Calculated properties

1. GaSe, ultrathin sheet: HSE06@PBE computed energy band gap 2.8 eV
2. tetragonal Rb$_5$PBr$_2$ (P4/mmm): PBE+D3(BJ) formation energy from the elements -0.9 eV atom⁻¹
3. Zr2S2SeTe, sheet: LDA formation energy from the elements -1.3 eV atom⁻¹
4. NbS$_2$, ultrathin sheet, +3% biaxial strain in its plane: PBEsol mean nearest-neighbour distance 2.485 angstrom, height difference Δz between the highest and lowest atoms 3.051 angstrom, shortest bond length from Nb to its first coordination sphere 2.485 angstrom, longest center-to-vertex distance in the Nb coordination polyhedron 2.485 angstrom
5. HfZrO4 (Cmmm), +3% biaxial strain in the (001) plane, other dimensions held: PBEsol lowest optical phonon frequency at Γ (imaginary shown as negative) 104.7 1/cm, ε$_∞$ (isotropic average) 4.916, mean long-wavelength refractive index 2.217
6. TiWTe4 (P-6m2), on the lattice of NbWTe4: PBE average DOS within approximately ±0.2 eV of the Fermi level 0.328 states/eV per atom
7. cubic Tl$_2$TeCl$_6$ (Fm$\bar{3}$m), +2% uniaxial strain along [001], other dimensions held: PET-MAD-S 1.6 (machine-learned potential) (remark: without LO-TO splitting) highest Γ-point phonon frequency 300 1/cm
8. monoclinic Li$_4$CuCoO$_4$ (P2/m), -0.5% biaxial strain in the (001) plane: MACE-MPA-0 (machine-learned potential) energy relative to the unstrained structure 0.345 meV per atom, ⟨σ$_∥$⟩ (tension positive) -1.103 GPa
9. monoclinic CaMgH$_4$ (P2$_1$/m): HSE06@PBE computed energy band gap 3.4 eV
10. monoclinic InB$_5$N$_6$ (Cm): PBE computed energy band gap 0.4 eV
11. orthorhombic LiMgN, -1.5% biaxial strain in the (100) plane: PBEsol computed lowest direct bandgap 2.229 eV; vs experiment: unstrained LiMgN (alloy, Fm-3m): band gap = 3.3 eV
12. orthorhombic PtIrSi$_2$ (Pmn2$_1$), +1% biaxial strain in the (001) plane: PBEsol V/N 15 Å³/atom
13. YCoGa5 (P4/mmm), at 1.5 GPa: BLYP average DOS within approximately ±0.2 eV of the Fermi level 0.304 states/eV per atom
14. RuCoPtNi (Pmm2): PET-OMat-S (machine-learned potential) (remark: without LO-TO splitting) highest Γ-point phonon frequency 235 1/cm
15. rhombohedral Co$_3$Ag$_3$Sn$_2$ (R3m), no spin: r2SCAN average DOS within approximately ±0.2 eV of the Fermi level 1.011 states/eV per atom
16. rhombohedral ordered InTe$_{0.5}$Se$_{0.5}$ (R3m): PBE+D3(BJ) V/N 32 Å³/atom